Computed values

In experiments on GaP0.5As0.5 (alloy, F-43m), the band gap is 2.0 eV (300 K). When ordered GaP$_{0.5}$As$_{0.5}$ (Pmn2$_1$) is calculated with GW (G0W0 from PBE), the calculated VBM–CBM gap is 1.68 eV.

Experiment gives unstrained MgF2 (P42/mnm) a Young's modulus of 114 GPa (polycrystal), a Poisson's ratio of 0.269 and a Debye temperature of 626 K (single crystal, 173 K, from elastic constants). Experiment gives unstrained MgF2 (rutile, P42/mnm) a shear modulus of 55.06 GPa (polycrystal, 298 K, ultrasonic pulse), a longitudinal speed of sound of 7.41 km/s (polycrystal, 298 K, ultrasonic pulse) and a transverse speed of sound of 4.164 km/s (polycrystal, 298 K, ultrasonic pulse). When rutile MgF2 (P42/mnm) (on the lattice of CoF2) is calculated with PET-OMat-S (machine-learned potential), the isotropic shear modulus μ (Hill approximation) is 43.27 GPa, the Hill-averaged Young's modulus is 107.3 GPa, the Poisson's ratio (Voigt–Reuss–Hill average) is 0.240, the polycrystalline P-wave velocity is 6.662 km s⁻¹, the transverse elastic wave velocity in the polycrystal is 3.899 km s⁻¹ and the elastic Debye temperature θ$_D$ is 560.4 K.

We ran rev-vdW-DF2 on AsI$_3$ (R$\bar{3}$) (uniaxially strained by +0.8% along [1$\bar{1}$00]) (remark: doubtful) and found that its directionally averaged hole effective mass (harmonic mean) is 0.965 m0.

We ran GFN1-xTB (tight binding) on Al5P3As2 (R3m) and found that its isotropic shear modulus μ (Hill approximation) is 34.15 GPa, its Hill-averaged Young's modulus is 87.93 GPa, its C$_{11}$ is 122.7 GPa, its C$_{12}$ is 46.67 GPa, its C$_{13}$ is 37.79 GPa and its C$_{33}$ is 130.2 GPa.

We ran SevenNet-0 (machine-learned potential) on Li$_2$InFeO$_4$ (I$\bar{4}$m2) and found that its average volume per atom is 10.4 A^3/atom.

We ran DFT-r2SCAN on HfCoNiSi$_2$ (I$\bar{4}$m2) ((001) biaxial strain, ε = -1.6%) and found that its average volume per atom is 12.9 A^3/atom.

When SrSnP (P4/nmm) is calculated with DFT-PBE, the average volume per atom is 29.1 A^3/atom.

When AgCuAl$_4$ (P4/mmm) is calculated with DFT-PBE, the average DOS within approximately ±0.2 eV of the Fermi level is 0.312 states/eV per atom.

When InGaPSb (P3m1) (-2% biaxial strain in the (0001) plane) is calculated with DFT-PBEsol, the average volume per atom is 26.2 A^3/atom.

We ran DFT (LDA) on Si$_3$C$_2$ (R3m) (biaxially strained by -4.5% in the (0001) plane, cell otherwise fixed) and found that its average DOS within approximately ±0.2 eV of the Fermi level is 0.110 states/eV per atom.

We ran DFT-r2SCAN on HfMo$_3$N$_4$ (P$\bar{3}$m1) ((0001) biaxial strain, ε = -1.5%) and found that its lattice strain Δd/d$_0$ of the (0001) planes is 0.854 %.

We ran DFT-PBE on KAuBr2 (P-3m1) and found that its directionally averaged hole effective mass (harmonic mean) is 1.050 m0.

As measured, unstrained GaSe (hexagonal, P63/mmc) has a hole mass of 0.2 m_e (along c). When β-GaSe (P63/mmc) (+2.4% biaxial strain in the (0001) plane) is calculated with PBE+D3(BJ), the directionally averaged hole effective mass (harmonic mean) is 0.114 m0, the strain energy per atom is 8.769 meV per atom and the average in-plane stress (tensile positive) is 2.416 GPa.

We ran SevenNet-0 (machine-learned potential) on LiBiGe$_2$O$_6$ (P4/mmm) and found that its average volume per atom is 11.0 A^3/atom.

We ran GFN1-xTB (tight binding) on Ga$_2$AlAs$_3$ (P3m1) and found that its average volume per atom is 23.2 A^3/atom.

When BaAl$_2$HfO$_6$ (P4/mmm) (P = 20 GPa) is calculated with PET-MAD-S 1.6 (machine-learned potential), the average volume per atom is 9.6 A^3/atom.

When Al$_2$NP (P3m1) ((0001) biaxial strain, ε = -1%) is calculated with DFT (LDA), the strain energy per atom is 2.133 meV per atom and the average in-plane stress (tensile positive) is -2.441 GPa.

We ran WC on HfZr2SiO8 (I-4) (at 10 GPa) and found that its calculated VBM–CBM gap is 4.09 eV.

When LiBi8InTe14 (P2/m) is calculated with PBE+D3(BJ), the formation energy is -0.28 eV atom⁻¹.

When Sn$_2$CGe (P$\bar{6}$m2) is calculated with DFT (LDA), the formation energy is 1.44 eV atom⁻¹.

When MgIr$_2$O$_4$ (Fd$\bar{3}$m) is calculated with DFT-PBEsol, the theoretical density is 9.673 g/cm^3, the mean distance to the closest neighbouring atom is 2.051 Å, the lattice constant a is 8.659 Å and the mean bond length between the Ir site and its 6 nearest neighbours is 2.072 Å.

We ran DFT-r2SCAN on B19 WIr (remark: doubtful) and found that its average band velocity magnitude at E$_F$ is 5.769 10⁵ m/s.

We ran GFN1-xTB (tight binding) on Pb4SSe2Te (C2/m) (+2% uniaxial strain along [010]) and found that its average volume per atom is 26.1 A^3/atom.

When ordered Sn$_{0.5}$Ge$_{0.5}$O$_2$ (P2$_1$/c) ((001) biaxial strain, ε = +0.8%) is calculated with DFT-PBEsol, the average volume per atom is 10.0 A^3/atom.